Zr2PtNiGe2 [P-4m2] by SevenNet-l3i5+D3(BJ) (machine-learned potential) (remark: without LO-TO splitting) -> highest zone-center phonon 237 cm⁻¹
Co5 Fe1 Mn1 Pt1 [#47], +2% uniaxial strain along [010] by GGA-PBEsol -> magnetic moment 1.8 μB per atom
C1 Cr2 N1 Nb1 Ru1 [#6], +2% biaxial strain in the (001) plane by GGA-PBE -> longest distance from Cr to its first shell of neighbours 1.961 Å, strain normal to the (001) plane -1.369 %
Ag3 Ga2 Zn3 [#25] by r²SCAN -> density of states within about 0.2 eV of the Fermi level 0.205 states/eV per atom
Hf2 O6 Zr1 [#21] by GGA-PBE -> electron effective mass 0.58 electron masses
cubic perovskite PbSnO<sub>3</sub> [#221] by GGA-PBEsol -> volume 14 Å³ per atom; vs experimental value: PbSnO3 (Fd-3m): volume = 15.39 Å³/atom (diffraction)
Co1 Hf1 Pd1 Si2 [#67] by PET-OMat-S (machine-learned potential) -> formation energy -0.7 eV per atom
ordered Hg<sub>0.5</sub>Zn<sub>0.5</sub>S [#186], +6.75% shear strain between [1-100] and [0001] by r²SCAN -> mean distance to the nearest neighbour 2.388 Å, shortest distance from Hg to its first shell of neighbours 2.529 Å, longest distance from Hg to its first shell of neighbours 2.537 Å
V2O5 [I4/mmm], at 8 GPa by GGA-PBE -> volume 15 Å³ per atom; vs experimental value: V2O5 (Pmmn) at ambient pressure: volume = 12.91 Å³/atom (diffraction)
Ge1 Hf1 O6 Zn2 [#146] by GGA-PBE -> hole mass (harmonic mean over directions) 3.425 m_e
HT-clinoenstatite MgSiO<sub>3</sub>, +1% uniaxial strain along [001] by PET-MAD-S 1.6 (machine-learned potential) -> volume 11 Å³ per atom; vs experimental value: unstrained MgSiO3 (Pbca): volume = 10.41 Å³/atom (diffraction)
SiGe [P-3m1] by GGA-PBE (remark: doubtful: the gap is so narrow that the bands may be crossed or inverted) -> theoretical smallest direct gap 0.023 eV
1T-TiSe<sub>2</sub> by LDA -> density of states within about 0.2 eV of the Fermi level 0.329 states/eV per atom, mean Fermi velocity 4.255 10⁵ m/s
Ag1 Al2 Na1 S4 [#12], at 1 GPa by GGA-PBEsol -> volume 17 Å³ per atom
Ca3 O8 P1 Sb1 [#160], on the lattice of Ca3AsPO8 by GGA-PBE -> theoretical band gap 3.6 eV
Ge5SnN8 [R-3m] by mBJ -> electron effective mass 0.22 electron masses
Hf1 O4 Si1 [#186] by r²SCAN+rVV10 -> volume 23 Å³ per atom; vs experimental value: Hf1 O4 Si1 (I41/amd): volume = 10.73 Å³/atom (diffraction)
C3 Nb1 Ta2 [#187], -2% uniaxial strain along [0001] by GGA-PBEsol (remark: doubtful: the k-mesh, or the interpolation on it, may be too coarse) -> energy relative to the unstrained cell 10.37 meV/atom, uniaxial stress, positive in tension -14.32 GPa
Al2 La1 Lu1 O6 [#121], +3% biaxial strain in the (001) plane, other dimensions held by GGA-PBEsol (remark: doubtful) -> hole mass (harmonic mean over directions) 1.220 m_e
Ir1 Mn1 S4 [#14] by WC (remark: doubtful) -> density of states within about 0.4 eV of the Fermi level 0.155 states/eV per atom
BaTi2HfO6 [P4/mmm], at 16 GPa by GGA-PBEsol -> theoretical band gap 0.0 eV
Ti<sub>2</sub>CGe MAX phase, +3% uniaxial strain along [0001], other dimensions held by r²SCAN -> mean distance to the nearest neighbour 2.299 Å, shortest distance from C to its first shell of neighbours 2.134 Å, longest distance from C to its first shell of neighbours 2.134 Å
As1 Mn1 S1 [#62] by MACE-MPA-0 (machine-learned potential) (remark: not the ground state) -> bulk modulus 28 GPa
Ag2 P1 S4 Sb1 [#12] by GGA-PBE (remark: doubtful: it includes the strain energy of another functional's geometry) -> formation energy 0.0 eV per atom
Ge2 O6 Ti1 Zr1 [#107] by GGA-PBEsol -> formation energy -2.3 eV per atom
Au2Cu2InSn [I4mm], +1.12% shear strain between [110] and [001] by GGA-PBEsol -> theoretical band gap 0.0 eV
Ga1 In5 P6 [#157] by GGA-PBEsol -> volume 24 Å³ per atom
Cl3 Mn1, freestanding sheet by HSE03 -> largest spin moment on one atom 4.523 μB
cubic CaHfO<sub>3</sub> by GGA-PBE -> electron effective mass 0.50 electron masses
Al3 Ga1 In4 N8 [#156] by HSE06@PBE -> theoretical band gap 1.6 eV
AlB2-type TaB<sub>2</sub> by GGA-PBEsol -> elastic Debye temperature 652.1 K; vs experimental value: Debye temperature = 452 K (calorimetric, low temperature, acoustic modes only convention, low-temperature heat capacity)
Ga1 S1, freestanding sheet by PBE+D3(BJ) -> ionization energy 6.3 eV